Calculated properties

Task: estimate the SCAN+rVV10 result for CH7N7O4 [Pc] (at 3 GPa) (remark: doubtful: the cell isn't fully relaxed).
Answer: computed direct band gap 1.950 eV

Task: estimate the revTPSS result for Y₂CdS₄ [Fd-3m] (lattice parameters set to Sc₂CdS₄ values).
Answer: computed direct band gap 1.034 eV

Task: estimate the optB88-vdW result for PbZn₂O₃ [Immm] (lattice parameters set to BaZn₂O₃ values).
Answer: computed direct band gap 2.036 eV

Q: What does HSE12 give for C₁₀H₁₄O₄Pt [P-1]?
A: The computed direct band gap is 4.147 eV and the hole effective mass m_h* harmonically averaged over directions is 2.168 m₀.

Task: estimate the HSE06@PBE result for BaSrZr2O6 [Amm2].
Answer: computed direct band gap 5.465 eV

Task: estimate the r2SCAN+rVV10 result for rhombohedral BiFeO3 [R3c] (+5.4% shear strain between [1-100] and [11-20]).
Answer: computed direct band gap 1.902 eV

Q: What does HSE06 give for NaZnSeH [R-3m]?
A: The computed direct band gap is 3.243 eV.

Task: estimate the HSE03 result for Cd5S4Se [I4/m] (-2% uniaxial strain along [001]).
Answer: computed direct band gap 1.203 eV and median energy of optical transitions 5.199 eV

Q: What does r2SCAN+D3(BJ)-ATM give for C₅H₄N₂O₃S₂ [P-1] (external pressure of 1 GPa)?
A: The computed direct band gap is 2.477 eV.

Task: estimate the HSE06+D3(BJ) result for P2S3 [P21/c].
Answer: computed direct band gap 3.219 eV

Task: estimate the HSE06 result for BeMg₂SeTe₂ [Imm2] ((010) in-plane biaxial strain of +2.4%, no out-of-plane cell relaxation).
Answer: computed direct band gap 2.698 eV, median energy of optical transitions 6.136 eV, E_strained − E_unstrained 9.656 meV per atom and direction-averaged in-plane stress σ_ip (positive for tension) 2.286 GPa

Task: estimate the GW (G0W0 from PBE) result for MgZrO₃ [P4mm].
Answer: computed direct band gap 3.907 eV

Q: What does sX-LDA give for Cs₂TeCl₄I₂ [I4/m]?
A: The computed direct band gap is 2.150 eV.

Task: estimate the PBEsol result for In2W3O12 [Pbcn] (+3% biaxial strain in the (001) plane).
Answer: computed direct band gap 4.298 eV

Task: estimate the HSE06+D3(BJ) result for C₁₂H₁₄Cl₂N₂O₈ [P-1].
Answer: computed direct band gap 4.755 eV

Task: estimate the HSE06+D3(BJ) result for ordered Ge₀.₅Sn₀.₅SSe [Cm] (lattice parameters set to TiSnS₂Se₂ values).
Answer: computed direct band gap 1.360 eV

Q: What does DD-PBE0 give for Na2YAsO4 [P2/m]?
A: The computed direct band gap is 3.371 eV.

Q: What does HSE06+D3 give for Hf2Zr2S7Se [P3m1] (+2% uniaxial strain along [0001], other dimensions held)?
A: The computed direct band gap is 1.846 eV, the hole effective mass m_h* harmonically averaged over directions is 0.325 m₀, the E_strained − E_unstrained is 0.406 meV per atom and the axial stress under uniaxial loading (tensile positive) is 0.401 GPa.

Task: estimate the HSE06 result for HfPtS3Te [P3m1] (+1.5% uniaxial strain along [0001]).
Answer: computed direct band gap 1.421 eV and median energy of optical transitions 3.533 eV

Q: What does HSE06 give for Ga₂SeTe₂ [Imm2] ([100] axis strained by +2.25%, remaining dimensions unchanged)?
A: The computed direct band gap is 1.901 eV, the E_strained − E_unstrained is 2.938 meV per atom and the axial stress under uniaxial loading (tensile positive) is 1.483 GPa.
When unstrained Ga2SeTe2 (defect zincblende, vacancies without long-range order, F-43m) is measured, the band gap is 1.27 eV (optical transmission and reflectance).

Task: estimate the evGW@r2SCAN result for CsK₂Ag₃C₆ [C2/m] (lattice parameters set to RbK₂Ag₃C₆ values).
Answer: computed direct band gap 5.013 eV

Q: What does HSE06 give for ordered Ba₀.₅Ca₀.₅Mg₂Bi₂ [Cmme] (lattice parameters set to BaCaMg₄Sb₄ values)?
A: The computed direct band gap is 0.422 eV.

Task: estimate the GLLB-SC result for SbF₃ [P6₃] (external pressure of 4 GPa).
Answer: computed direct band gap 7.185 eV

Task: estimate the LDA result for ZnSnSCl₂ [Cmcm] (uniaxial strain ∥ [001]: +1.6%).
Answer: computed direct band gap 2.349 eV

Task: estimate the HSE12s result for MgTe [R-3m].
Answer: computed direct band gap 2.841 eV and hole effective mass m_h* harmonically averaged over directions 0.454 m₀
As measured, MgTe (F-43m) has a band gap of 3.5 eV (quoted in the Experimental column of Table 1).

Q: What does HSE06 give for ordered Pb₂MgSe₂.₅Te₀.₅ [P-3m1] ((11-20) in-plane biaxial strain of +2.4%, no out-of-plane cell relaxation)?
A: The computed direct band gap is 1.046 eV, the hole effective mass m_h* harmonically averaged over directions is 0.189 m₀, the E_strained − E_unstrained is 11.30 meV per atom and the direction-averaged in-plane stress σ_ip (positive for tension) is 2.581 GPa.

Q: What does GW (G0W0 from PBE) give for half-Heusler YNiBi [F-43m]?
A: The computed direct band gap is 0.814 eV.

Task: estimate the HSE06 result for ordered Zr₀.₇₅Ti₀.₂₅O₂ [P-43m] ((001) in-plane biaxial strain of +2.4%, no out-of-plane cell relaxation).
Answer: computed direct band gap 5.074 eV, E_strained − E_unstrained 18.97 meV per atom and direction-averaged in-plane stress σ_ip (positive for tension) 11.58 GPa

Q: What does HSE06 give for MgTiF₆ [P-31c] (uniaxial strain ∥ [0001]: -3%)?
A: The computed direct band gap is 7.033 eV, the E_strained − E_unstrained is 4.312 meV per atom and the axial stress under uniaxial loading (tensile positive) is -3.013 GPa.

Task: estimate the r2SCAN0 result for Cu₃Al₂InSe₆ [C2].
Answer: computed direct band gap 2.532 eV

Q: What does HSE06+D3 give for CCl₂F₂ [Fdd2] (external pressure of 3 GPa)?
A: The computed direct band gap is 7.504 eV.

Task: estimate the HSE06 result for CsZnP [P-6m2] (uniaxial strain ∥ [1-100]: -1.6%).
Answer: computed direct band gap 1.431 eV, hole effective mass m_h* harmonically averaged over directions 0.283 m₀, E_strained − E_unstrained 2.039 meV per atom and axial stress under uniaxial loading (tensile positive) -1.432 GPa